Simulation summary

* rhombohedral Bi2Se3, freestanding sheet, 1 layer thick: r2SCAN+D3(BJ) (remark: doubtful: it includes the strain energy of another functional's geometry) formation enthalpy -0.4 eV/atom
* HfWN2O2 in Pc: PET-OMat-S (machine-learned potential) Voigt–Reuss–Hill shear modulus 110.4 GPa, isotropic Young's modulus in the Voigt–Reuss–Hill (VRH) scheme 284.9 GPa, VRH Poisson's ratio 0.291, isotropic aggregate VP 5.972 km s⁻¹, transverse elastic wave velocity in the polycrystal 3.245 km s⁻¹, θD from elastic constants 482.4 K
* Hg7SeSTe5 in Cm: MACE-MPA-0+D3(BJ) (machine-learned potential) Voigt–Reuss–Hill shear modulus 11.68 GPa, isotropic Young's modulus in the Voigt–Reuss–Hill (VRH) scheme 31.83 GPa, largest normal-mode wavenumber at the simulation cell's Brillouin-zone center 224.3 cm-1, formation energy referenced to the Cm phases of Hg7S2Te5 and Hg7Se2Te5 -0.212 meV/atom, VRH Poisson's ratio 0.363, isotropic aggregate VP 2.653 km s⁻¹
* scheelite HfGeO4, neutral hafnium on the germanium site (Hf_Ge), 24-atom host supercell, chemical potentials taken from the elemental phases: DFT (PBE) (remark: doubtful) formation energy E_f -5.1 eV
* ordered Ta0.5Nb0.5C in Pmma, tungsten dopant on a niobium site (W_Nb), 1/8 substitution: RPBE (remark: doubtful: it includes the strain energy of another functional's geometry) substitutional energy 1.0 eV
* alpha-quartz SiO2 in P3_221, (0001)-oriented surface, 5.5 Å thick: DFT (PBEsol) E_vac − E_CBM 4.7 eV; vs measured: SiO2 (amorphous): electron affinity = 0.9 eV (300 K, approximate)
* Ba3ZrTi2O9 in Cmm2, neutral oxygen vacancy (V_O) (next to 1 Ti), 30-atom host supercell, chemical potentials taken from the elemental phases: DFT (PBE) (remark: doubtful: it includes the strain energy of another functional's geometry) formation energy E_f 5.6 eV
* ordered YSc0.5In0.5N2 in P4mm, (110)-oriented surface, 11.9 Å thick: DFT (PBEsol) E_vac − E_VBM 3.6 eV
* Ti2MoSi6 in C222, neutral interstitial oxygen (O_i), 36-atom host supercell, chemical potentials taken from the elemental phases: optB88-vdW (remark: doubtful: it includes the strain energy of another functional's geometry) formation energy E_f -0.5 eV
* ordered In0.4Al0.6P in Cm, neutral indium on the aluminum site (In_Al) (site 1 of 2), simulation box of 30 atoms: HSE06@PBE calculated electronic gap between occupied and empty levels 2.263 eV
* ordered ZnTe0.25Se0.75 in R3m, neutral selenium vacancy (V_Se) (site 2 of 3), simulation box of 32 atoms: DFT (PBEsol) calculated maximum bandgap in the neighbourhood of the Fermi energy 0.669 eV, calculated electronic gap between occupied and empty levels 0.669 eV
* wurtzite BN, (11-20)-oriented surface, 5.1 Å thick: HSE06@PBE calculated band gap Eg 5.4 eV; vs measured: bulk BN (hexagonal (h-BN), P63/mmc): band gap = 5.8 eV (reflection)
* Pb2BiSb3O6S6 in P1: r2SCAN meta-GGA direction-averaged hole mass mh (harmonic mean) 1.470 m_e
* KH2PO3S in Cm, neutral oxygen vacancy (V_O) (next to 1 H), 32-atom host supercell, chemical potentials taken from the elemental phases: PW91 (remark: doubtful: it includes the strain energy of another functional's geometry) formation energy E_f 3.4 eV
* TaNbP2 in Pc: MACE-MPA-0 (machine-learned potential) (remark: without LO-TO splitting) highest optical phonon frequency at Γ 309 cm-1
* ordered Cd0.5Zn0.5Te in P3m1, (11-20)-oriented surface, 4.4 Å thick: HSE06 hybrid DFT calculated smallest valence-to-conduction band gap at the same k-point 3.292 eV
* Ga5AlN6 in P31m, carbon dopant on a nitrogen site (C_N) (site 1 of 3), with 5.56% carbon: DFT (PBE) lattice parameter a 5.550 Å, lattice parameter c 5.243 Å, mean distance between the dopant and its 4 nearest neighbours 1.971 Å, volume change per atom 0.746 %
* ordered In1.5Al0.5O3 in R3, neutral interstitial hydrogen (H_i), 40-atom host supercell, chemical potentials taken from the elemental phases: SevenNet-l3i5 (machine-learned potential) formation energy E_f 0.6 eV
* K3SbS4 in I-43m, (001)-oriented surface, 19.2 Å thick: DFT (PBEsol) mean distance to the closest neighbouring atom 2.648 Å, distance between the top and bottom atomic planes of the slab 17.88 Å, minimum nearest-neighbour distance 2.342 Å
* ordered Na2Zn0.5Cd0.5S2 in I222: DFT-LDA (remark: doubtful: it includes the strain energy of another functional's geometry) formation enthalpy -1.0 eV/atom
* rutile OsO2, neutral oxygen vacancy (V_O), O-rich case, periodic cell with 24 atoms: r2SCAN meta-GGA formation energy E_f 4.7 eV
* RbGaO2 in I4_1/amd: r2SCAN+D4 calculated band gap Eg 3.3 eV
* Hf2Zr2S4Te3Se, sheet: DFT (PBE) calculated band gap Eg 0.0 eV
* cubic SrTiO3 in Pm-3m, neutral strontium vacancy (V_Sr), 35-atom host supercell, chemical potentials taken from the elemental phases: DFT-LDA formation energy E_f 9.3 eV
* β-GaN, sulfur dopant on a nitrogen site (S_N), 1/16 substitution: revPBE calculated maximum bandgap in the neighbourhood of the Fermi energy 1.405 eV, calculated electronic gap between occupied and empty levels 0.000 eV; vs measured: undoped GaN (zincblende, F-43m): band gap = 3.3 eV (0 K, direct)
* MnCoNi6 in P4/mmm: DFT (PBEsol) N(E) within ~0.4 eV of EF 1.209 states/eV per atom, spin polarization around the Fermi energy -43.88 %, largest local spin magnetic moment μ_spin 3.232 μB
* antifluorite K2PtCl6, (110)-oriented surface, 13.7 Å thick: BLYP E_vac − E_CBM 4.8 eV
* AuS, (10-10) film, about 10 Å thick, with O for the outermost S: DFT (PBEsol) WF 5.8 eV
* FeB-type YNi: DFT (PBEsol) average volume per atom 19 Å³/atom; vs measured: volume = 20.34 Å³/atom (diffraction)
* Ru2Ni in P-3m1, (11-20)-oriented surface, 3.9 Å thick: DFT (PBE) N(E) within ~0.2 eV of EF 1.372 states/eV per atom
* Ba2YNbO6 in Fm-3m, (110) surface, 9.0 Å film: LAK E_vac − E_CBM 3.1 eV
* Si2N2O, film, in (110) orientation,, thickness ≈ 9 Å, P substituted for the outermost N: HSE06@PBE calculated band gap Eg 2.9 eV